{"compound": "BaTiTe2H2", "space_group": "Pmm2", "method": "PBEsol", "remark": "doubtful: the gap is so narrow that the bands may be inverted", "electron effective mass [m_0]": 0.55}
{"compound": "Ga2AlP3", "space_group": "P3m1", "system": "[11-20]–[1-100] shear strain: +3.6%", "method": "HSE06@PBE", "calculated Eg [eV]": 2.07}
{"compound": "K3Bi2", "space_group": "C2/c", "method": "PBEsol", "mean atomic volume [Å3/atom]": 39.8}
{"compound": "Zr2Ti2CoPt", "space_group": "C2/m", "system": "(100) plane strained biaxially by -2%", "method": "EAM (force field)", "mean atomic volume [Å3/atom]": 17.3}
{"compound": "CdZnTeSe", "space_group": "R3m", "system": "[1-100]–[0001] shear strain: +3.6%", "method": "HSE06@PBE", "calculated Eg [eV]": 1.53}
{"compound": "Li2AuCl3", "space_group": "P-3m1", "method": "PBEsol", "E_form [eV atom⁻¹]": -1.13}
{"compound": "PtSn4", "space_group": "Ccce", "method": "LDA", "electronic density of states near the Fermi level (within about 0.2 eV) [states/eV per atom]": 0.339}
{"compound": "InLiO", "space_group": "C2/m", "system": "at 2 GPa", "method": "rev-vdW-DF2", "electronic density of states near the Fermi level (within about 0.4 eV) [states/eV per atom]": 0.136}
{"compound": "SnMgO2", "system": "two-dimensional crystal", "method": "r2SCAN", "remark": "doubtful", "electron affinity (EA) [eV]": 0.89}
{"compound": "PbTiO3", "system": "sheet", "method": "LDA", "remark": "doubtful", "electron effective mass [m_0]": 2.68}
{"compound": "Mg5Se2Te3", "space_group": "C2/m", "system": "[100]–[010] shear strain: +3.38%", "method": "GW (G0W0@PBE)", "calculated Eg [eV]": 1.52}
{"compound": "cinnabar-type CdTe", "method": "PET-MAD-S 1.6 (machine-learned potential)", "mean atomic volume [Å3/atom]": 31.4, "measured": "CdTe (F-43m): volume 34.01 Å³/atom (diffraction)"}
{"compound": "Ga3AlO6", "space_group": "R3", "system": "(0001) plane strained biaxially by +0.8%", "method": "PET-OMAD-S (machine-learned potential)", "E_strained − E_unstrained [meV atom⁻¹]": 1.717, "mean in-plane stress σ∥ (positive = tensile) [GPa]": 3.589}
{"compound": "Cs2SnF6", "space_group": "Fm-3m", "method": "PBEsol", "electron effective mass [m_0]": 0.70}
{"compound": "Al2PAs", "space_group": "R3m", "method": "MACE-MPA-0 (machine-learned potential)", "Voigt–Reuss–Hill shear modulus [GPa]": 39.01, "VRH-averaged elastic modulus E [GPa]": 102.4, "C11 [GPa]": 152.0, "C12 [GPa]": 64.47, "C13 [GPa]": 55.79, "C33 [GPa]": 162.3}
{"compound": "zinc-blende BeS", "space_group": "F-43m", "system": "-1.5% uniaxial strain along [001]", "method": "GW (G0W0@PBE)", "calculated Eg [eV]": 4.41, "measured": "unstrained BeS (F-43m): band gap 5.5 eV"}
{"compound": "HgZnSeTe", "space_group": "P3m1", "method": "WC", "mean atomic volume [Å3/atom]": 29.0}
{"compound": "cubic NaNbO3", "method": "BLYP", "calculated direct band gap [eV]": 2.312, "measured": "NaNbO3 (Pbcm): smallest direct gap 4.45 eV (295 K, spectroscopic ellipsometry)"}
{"compound": "Hg2SSe", "space_group": "P3m1", "method": "PET-OMat-S+D3(BJ) (machine-learned potential)", "energy difference ΔE with respect to the Pmc21 ordered configuration [meV atom⁻¹]": 3.848}
{"compound": "RuCoB2", "space_group": "P21/m", "method": "LDA", "remark": "doubtful: it includes the strain energy of another functional's geometry", "E_form [eV atom⁻¹]": -0.34}
{"compound": "SiS2", "space_group": "P3221", "method": "MACE-MPA-0 (machine-learned potential)", "C44 [GPa]": 27.80, "polycrystalline Poisson's ratio ν (Hill average)": 0.247, "longitudinal wave speed cL in a polycrystal [km/s]": 5.125, "vt (polycrystal) [km/s]": 2.971, "ΘD (elastic) [K]": 347.4}
{"compound": "zinc-blende GaSb", "space_group": "F-43m", "method": "PBEsol", "remark": "doubtful", "ρ_calc [g/cm3]": 5.571, "measured": "density 5610 kg/m³ (zincblende, 298 K)"}
{"compound": "pyrite-type PdSe2", "system": "(110) plane strained biaxially by -0.75%", "method": "r2SCAN", "electronic density of states near the Fermi level (within about 0.4 eV) [states/eV per atom]": 0.563, "E_strained − E_unstrained [meV atom⁻¹]": 0.794, "mean in-plane stress σ∥ (positive = tensile) [GPa]": -0.776}
{"compound": "NaLuS2", "space_group": "R-3m", "system": "[1-100]–[11-20] shear strain: +3.6%", "method": "PET-OMat-S (machine-learned potential)", "remark": "without LO-TO splitting", "ω_max(Γ) [1/cm]": 279}